First-principles data

potassium acid fluoride (space group R-3m); r2SCAN meta-GGA; mean atomic volume 17.0 A^3/atom [measured: KHF2 (I4/mcm): volume 13.68 Å³/atom (diffraction)]
chalcopyrite copper gallium ditelluride; HSE06 hybrid DFT; mean atomic volume 27.6 A^3/atom